DFT results

According to r2SCAN meta-GGA, hexagonal HoSeH [P-6m2, hexagonal] (remark: not the ground state) has a ΔE<sub>f</sub> of -1.50 eV atom⁻¹.
At the MS0 level, La2P4O8BrCl [I4/mmm] (remark: doubtful: it includes the strain energy of another functional's geometry) shows a ΔE<sub>f</sub> of -1.53 eV atom⁻¹.
At the GGA-PBEsol level, orthorhombic SnAl<sub>2</sub>S<sub>4</sub> [Cmcm, orthorhombic] shows a ΔE<sub>f</sub> of -0.86 eV atom⁻¹.
According to HSE06 hybrid DFT, trigonal Mo<sub>2</sub>AgScO<sub>8</sub> [P-3m1, trigonal] has a ΔE<sub>f</sub> of -2.12 eV atom⁻¹.
According to MACE-MPA-0 (machine-learned potential), cubic Ni<sub>7</sub>Mo [Fm-3m, cubic] has a ΔE<sub>f</sub> of 0.03 eV atom⁻¹.
According to GGA-PBEsol, trigonal Ni<sub>2</sub>Cu<sub>3</sub> [P-3m1, trigonal] has a ΔE<sub>f</sub> of 0.30 eV atom⁻¹.
At the PET-MAD-S 1.6 (machine-learned potential) level, orthorhombic SnZnCu<sub>2</sub>S<sub>4</sub> [Ama2, orthorhombic] shows a ΔE<sub>f</sub> of -0.51 eV atom⁻¹. Experiment gives SnZnCu2S4 (I-4) a formation enthalpy of -468 kJ/mol (at 298 K, by reaction calorimetry from simple sulphides).
According to GGA-PBEsol, Ba2H3Br [P-3m1] has a ΔE<sub>f</sub> of -1.06 eV atom⁻¹.
According to HSE06 hybrid DFT, monoclinic YSi<sub>2</sub> [C2/m, monoclinic] has a ΔE<sub>f</sub> of -0.61 eV atom⁻¹.
At the GGA-PBEsol level, monoclinic ordered K<sub>0.5</sub>Rb<sub>0.5</sub>CdCoCl<sub>6</sub> [C2, monoclinic] shows a ΔE<sub>f</sub> of -1.11 eV atom⁻¹.
According to WC, tetragonal InNi<sub>2</sub>Pt [I-4m2, tetragonal] (remark: doubtful: it includes the strain energy of another functional's geometry) has a ΔE<sub>f</sub> of -0.19 eV atom⁻¹.
At the r2SCAN+D3(BJ) level, C6H4Br2O2Se [Pc] shows a ΔE<sub>f</sub> of -0.14 eV atom⁻¹.
At the TM level, tetragonal Ga<sub>2</sub>NbTiAs<sub>2</sub> [P4mm, tetragonal] shows a ΔE<sub>f</sub> of -0.56 eV atom⁻¹.
According to SG4, rhombohedral ordered Cd<sub>0.5</sub>Zn<sub>0.5</sub>Se<sub>0.5</sub>Te<sub>0.5</sub> [R3m, rhombohedral] has a ΔE<sub>f</sub> of -0.39 eV atom⁻¹.
According to r2SCAN meta-GGA, rhombohedral AlCuSe<sub>2</sub> [R3m, rhombohedral] has a ΔE<sub>f</sub> of -0.66 eV atom⁻¹.
At the optPBE-vdW level, tetragonal Zn<sub>4</sub>PbTe<sub>5</sub> [I4/mmm, tetragonal] shows a ΔE<sub>f</sub> of -0.18 eV atom⁻¹.
At the WC level, PtCuAl3 [I4mm] (remark: doubtful: it includes the strain energy of another functional's geometry) shows a ΔE<sub>f</sub> of -0.46 eV atom⁻¹.
According to LAK, V6MoFe [Pm-3] (remark: doubtful: it includes the strain energy of another functional's geometry) has a ΔE<sub>f</sub> of 0.12 eV atom⁻¹.
At the MACE-MPA-0 (machine-learned potential) level, tetragonal Pt<sub>6</sub>CrV [P4/mmm, tetragonal] shows a ΔE<sub>f</sub> of -0.38 eV atom⁻¹.
At the BEEF-vdW level, MnFeIr2Co2Pb2 [P-4m2] shows a ΔE<sub>f</sub> of 0.28 eV atom⁻¹.
According to MACE-MPA-0 (machine-learned potential), SrPbOSe2 [Pnma] has a ΔE<sub>f</sub> of -1.26 eV atom⁻¹.
According to r2SCAN meta-GGA, Mo4Cr3WMn4Ga4 [P-43m] (remark: doubtful) has a ΔE<sub>f</sub> of 0.04 eV atom⁻¹.
At the DFT-LDA level, tetragonal ordered Zn<sub>0.8</sub>Hg<sub>0.2</sub>Se<sub>0.2</sub>Te<sub>0.8</sub> [I4mm, tetragonal] shows a ΔE<sub>f</sub> of -0.18 eV atom⁻¹.
According to r2SCAN meta-GGA, monoclinic Rb<sub>2</sub>AsSnH [P2<sub>1</sub>/m, monoclinic] has a ΔE<sub>f</sub> of -0.42 eV atom⁻¹.
At the r2SCAN meta-GGA level, rhombohedral SnSi<sub>6</sub>CGe<sub>6</sub> [R3m, rhombohedral] shows a ΔE<sub>f</sub> of 0.25 eV atom⁻¹.
At the TM level, Ni2AuCuIn2 [P-6m2] (remark: doubtful: it includes the strain energy of another functional's geometry) shows a ΔE<sub>f</sub> of 0.04 eV atom⁻¹.
According to PBEsol+D3, rhombohedral ordered Rb<sub>0.8</sub>K<sub>0.2</sub>H [R-3m, rhombohedral] (remark: doubtful: it includes the strain energy of another functional's geometry) has a ΔE<sub>f</sub> of -0.33 eV atom⁻¹.
According to r2SCAN meta-GGA, monoclinic InNb<sub>2</sub>O<sub>6</sub> [C2/m, monoclinic] has a ΔE<sub>f</sub> of -2.56 eV atom⁻¹.
According to GGA-PBEsol, rhombohedral AgCo<sub>3</sub>TaTi [R3m, rhombohedral] has a ΔE<sub>f</sub> of 0.05 eV atom⁻¹.
At the WC level, trigonal Ge<sub>2</sub>Sn<sub>4</sub>Se<sub>5</sub>Te [P3m1, trigonal] (remark: doubtful: it includes the strain energy of another functional's geometry) shows a ΔE<sub>f</sub> of -0.39 eV atom⁻¹.
According to BLYP, tetragonal CoIrRu<sub>4</sub>Si<sub>2</sub> [P-4m2, tetragonal] (remark: doubtful: it includes the strain energy of another functional's geometry) has a ΔE<sub>f</sub> of 0.11 eV atom⁻¹.
According to HSE06 hybrid DFT, rhombohedral VAg<sub>3</sub>S<sub>3</sub>Te [R3m, rhombohedral] has a ΔE<sub>f</sub> of -0.44 eV atom⁻¹.